orthorhombic TiMo6Ga (space group No. 38) by PBEsol → computed electronic band gap 0.00 eV
tetragonal SrAl4 (space group No. 139) by r²SCAN → D_calc 2.965 g/cm3, average nearest-neighbor distance 2.669 Å, unit-cell parameter a 6.744 Å, c lattice constant 4.816 Å, avg. NN distance at the Al site (10 neighbors) 3.049 Å; vs observed: density 2.948 g/cm³ (X-ray density), a = 4.46 Å (BaAl4 type (D1_3), X-ray diffraction)
cubic MgZrFe4 (space group No. 216) by PET-OMat-S (machine-learned potential) → mean atomic volume 13.6 A^3/atom
tetragonal FeIr2Al3 (space group No. 123) by MS2 (remark: doubtful: it includes the strain energy of another functional's geometry) → heat of formation -0.80 eV per atom
trigonal Ga5Al3TeSe7 (space group No. 156), -2.25% biaxial strain parallel to (0001) by PET-OMat-S+D3(BJ) (machine-learned potential) → E(ε) − E(0) 8.892 meV per atom, mean biaxial stress (tension positive) -2.613 GPa
Ba3SrPb2S8 (space group C2) by PET-OMat-S (machine-learned potential) → Voigt–Reuss–Hill shear modulus 12.87 GPa, aggregate Young's modulus Y (VRH) 33.32 GPa, ν (Hill average) 0.295, longitudinal acoustic velocity (polycrystalline average) 3.149 km s⁻¹, speed of sound (shear waves, polycrystal) 1.699 km s⁻¹, Debye temperature from elastic wave velocities 179.4 K
orthorhombic magnesium metasilicate (space group No. 51) by rev-vdW-DF2 → mean atomic volume 11.1 A^3/atom; vs observed: MgSiO3 (Pbca): volume 10.40 Å³/atom (diffraction)
cubic Ba2ZrMnO6 (space group No. 225) by HSE06 (remark: not the ground state) → heat of formation -2.83 eV per atom
tetragonal TaIr2Ga (space group No. 139) by MS1 → DOS within ~0.2 eV of E_F 0.236 states/eV per atom, mean magnitude of the group velocity on the Fermi surface 4.308 10⁵ m/s
rhombohedral NiCo3Si4 (space group No. 146) by PBEsol → mean atomic volume 10.7 A^3/atom
orthorhombic ordered PbGe0.5Sn0.5 (space group No. 25) by LDA → Debye temperature from elastic wave velocities 171.1 K
tetragonal Nb2PtPd (space group No. 123) by LDA → heat of formation -0.50 eV per atom
rhombohedral Sc4In2YN7 (space group No. 160) by r²SCAN → lowest zone-centre optic mode frequency (negative when imaginary) 68.51 1/cm, orientation-averaged phonon thermal conductivity at room temperature 10.50 W/(m·K), lattice thermal conductivity κ_⊥ (normal to c) at room temperature 11.84 W/(m·K), c-axis κ_lat at room temperature 7.817 W/(m·K), κ_l,avg (300 K, no isotope scattering) 10.51 W/(m·K)
cubic CaAg2In (space group No. 225), P = 1.5 GPa by PBEsol → DOS within ~0.2 eV of E_F 0.427 states/eV per atom, mean magnitude of the group velocity on the Fermi surface 8.094 10⁵ m/s
cubic ScNiCuAl (space group No. 216) by PBEsol (remark: without LO-TO splitting) → highest optical phonon frequency at Γ 300 1/cm
trigonal Ru3CuAl2 (space group No. 156) by PBEsol → elastic tensor component C33 355.0 GPa, elastic tensor component C44 30.41 GPa, ħω_p (directional average) 4.207 eV, basal-plane Drude plasma energy ħω_p 4.625 eV, unscreened plasma frequency along c 3.211 eV, orientation-averaged ρλ product 9.672 10⁻¹⁶ Ω m²
rhombohedral InGa4AsP4 (space group No. 160) by PET-OMat-S (machine-learned potential) (remark: without LO-TO splitting) → highest optical phonon frequency at Γ 366 1/cm
trigonal Al3PAsSb (space group No. 156) by r²SCAN → unit-cell parameter a 4.080 Å, c lattice constant 10.04 Å, D_calc 3.542 g/cm3, average nearest-neighbor distance 2.455 Å
orthorhombic Ag2CuSn (space group No. 38) by SevenNet-l3i5 (machine-learned potential) → lowest zone-centre optic mode frequency (negative when imaginary) -29.73 1/cm
monoclinic Tl2In3P3S3 (space group No. 6) by PET-OMat-S (machine-learned potential) → bulk modulus B_0 31 GPa
tetragonal W2RuPt (space group No. 139) by HSE06 → mean atomic volume 14.8 A^3/atom
tetragonal SnCd4Se5 (space group No. 82) by LDA → mean atomic volume 29.1 A^3/atom
tetragonal HfIn2Al (space group No. 119) by HSE06 → lowest zone-centre optic mode frequency (negative when imaginary) 71.39 1/cm
orthorhombic PdP2O6 (space group No. 53), under uniaxial strain of +1.5% in the [100] direction by MACE-MPA-0 (machine-learned potential) → lowest zone-centre optic mode frequency (negative when imaginary) 52.75 1/cm
rhombohedral BaCaS2O8 (space group No. 148) by PBEsol → ε_s 8.6
orthorhombic CaLa2PtAl3Ge2 (space group No. 38) by rev-vdW-DF2 → heat of formation -0.80 eV per atom
monoclinic CdGe2ZnO4 (space group No. 6) by HSE06 → computed electronic band gap 2.49 eV
tetragonal Ti3FeRh2 (space group No. 123) by PBEsol+DMFT → largest screened d-shell local moment in the paramagnetic phase 0.253 μB, largest instantaneous d-shell magnetic moment 1.710 μB, ratio of the quasiparticle effective mass to the band mass 1.229
MgLu2SnO6 (space group R-3) by LDA → mean atomic volume 12.0 A^3/atom
monoclinic BaSrTiTe4 (space group No. 11) by optB88-vdW → heat of formation -1.35 eV per atom
MgVI4 (space group R-3m), +3.6% uniaxial strain along [11-20] by r2SCAN+SOC → largest local spin magnetic moment μ_spin 2.695 μB, largest orbital moment magnitude on any atom 0.013 μB
trigonal Al6P2AsSb3 (space group No. 156) by HSE06 → computed electronic band gap 0.99 eV